PbS in Fm-3m, on the lattice of PbSe by LDA -> compression modulus 42 GPa; vs measured: unstrained PbS (cubic, Fm-3m): bulk modulus 62 GPa (polycrystal, 293 K)
monoclinic caustic soda, uniaxial strain ε = -1.5% along [010] by r2SCAN -> calculated lowest direct band-gap energy E_dir 3.693 eV
C2Hf2NZr in P3m1, #156 by SCAN -> N(E) within ~0.2 eV of EF 0.158 states/eV per atom
ordered GaP0.4As0.6 in Imm2, #44 by r2SCAN -> V/N 21.7 Å^3/atom
copper silver sulfide in Cmcm, #63 by PBEsol+D3(BJ) (remark: doubtful: it relaxed to a cell whose proportions differ from the given one's by over 8%) -> V/N 16.3 Å^3/atom; vs measured: volume 18.00 Å³/atom (diffraction)
CaGaGeH in P3m1, #156, +2% (0001) biaxial strain by LDA -> energy difference ΔE with respect to the unstrained lattice 7.399 meV/atom, mean in-plane stress σ∥ (positive = tensile) 3.463 GPa
ordered In0.5Ga0.5Se0.5Te0.5 in P63mc, #186 by PBE+D3 (remark: doubtful: it includes the strain energy of another functional's geometry) -> formation enthalpy -0.39 eV atom⁻¹
HgMoNSb in P3m1 by MACE-MPA-0 (machine-learned potential) -> G_Hill 13.97 GPa, Young's modulus (Voigt–Reuss–Hill average) 37.50 GPa, elastic stiffness c11 53.73 GPa, elastic stiffness c12 31.18 GPa, elastic stiffness c13 23.09 GPa, elastic stiffness c33 103.7 GPa